{"formula": "ordered Rb2S0.5Se0.5", "sg": "R-3m", "xc": "PET-OMAD-S+D3(BJ) (machine-learned potential)", "C44 [GPa]": 7.86, "polycrystalline Poisson's ratio ν (Hill average)": 0.343, "vL (polycrystal) [km s⁻¹]": 2.879, "vt (polycrystal) [km s⁻¹]": 1.409, "Debye temperature ΘD from the average sound velocity [K]": 140.8}
{"formula": "Ti3IrRhIn3", "sg": "P-6", "xc": "hybrid DFT (HSE06)", "remark": "doubtful: the average over energy may be far from the value at the Fermi level itself, and can even change the other way", "DOS within ~0.2 eV of EF [states/eV per atom]": 0.205}
{"formula": "BaCuYSe3", "sg": "P2_1/m", "xc": "DFT-PBEsol", "Debye temperature ΘD from the average sound velocity [K]": 250.8}
{"formula": "BaMg2S3", "sg": "P-3m1", "xc": "DFT (LDA)", "mean atomic volume [Å³/atom]": 21.0}
{"formula": "Sn3Ge5", "sg": "Cm", "xc": "hybrid DFT (HSE06)", "DOS within ~0.4 eV of EF [states/eV per atom]": 0.036}
{"formula": "YCoAl5", "sg": "P4/mmm", "case": "+3% strain applied along the [100] axis", "xc": "hybrid DFT (HSE06)", "DOS within ~0.2 eV of EF [states/eV per atom]": 0.231, "E_strain [meV atom⁻¹]": 9.582, "uniaxial normal stress (compression negative) [GPa]": 5.857}
{"formula": "Ta6Cr2MoCo3", "sg": "Immm", "xc": "AM05", "remark": "doubtful: it includes the strain energy of another functional's geometry", "formation enthalpy [eV/atom]": -0.09}
{"formula": "cubic Cu3N", "case": "under biaxial strain of +2.4% in the (110) plane", "experiment": "unstrained Cu3N (Pm-3m): volume 13.87 Å³/atom (diffraction)", "xc": "HISS", "mean atomic volume [Å³/atom]": 14.1}
{"formula": "K2H2S", "sg": "C2/c", "xc": "hybrid DFT (HSE06)", "calculated Eg (direct) [eV]": 4.894}
{"formula": "ordered Zn0.5Cd0.5Ga2O4", "sg": "C2/m", "case": "+2.4% shear deformation between [001] and [010]", "xc": "DFT (r2SCAN)", "calculated Eg [eV]": 1.59}
{"formula": "Fe3AlNi2", "sg": "P3m1", "xc": "DFT (LDA)", "DOS within ~0.2 eV of EF [states/eV per atom]": 1.538, "spin polarization ratio near the Fermi energy [%]": 1.56, "largest local spin magnetic moment μ_spin [μB]": 2.384}
{"formula": "Mn2NiPt9", "sg": "P-3m1", "case": "under biaxial strain of +2.4% in the (0001) plane", "xc": "PET-OMat-S (machine-learned potential)", "mean atomic volume [Å³/atom]": 15.3}
{"formula": "CdIrF6", "sg": "R-3", "xc": "DFT (r2SCAN)", "lowest zone-center optical phonon frequency (negative if imaginary) [cm-1]": 115.0}
{"formula": "ordered Cd0.75Zn0.25Se", "sg": "Cm", "xc": "r2SCAN+D3(BJ)", "electron effective mass [m₀]": 0.11}
{"formula": "GaBNAs", "sg": "P-6m2", "xc": "LC-ωPBE", "calculated Eg (direct) [eV]": 4.349}
{"formula": "Ga2BP3", "sg": "Cmc21", "case": "+0.75% uniaxial strain along [010]", "xc": "DFT (r2SCAN)", "remark": "without LO-TO splitting", "highest phonon wavenumber at q = 0 (without LO–TO splitting) [cm-1]": 690}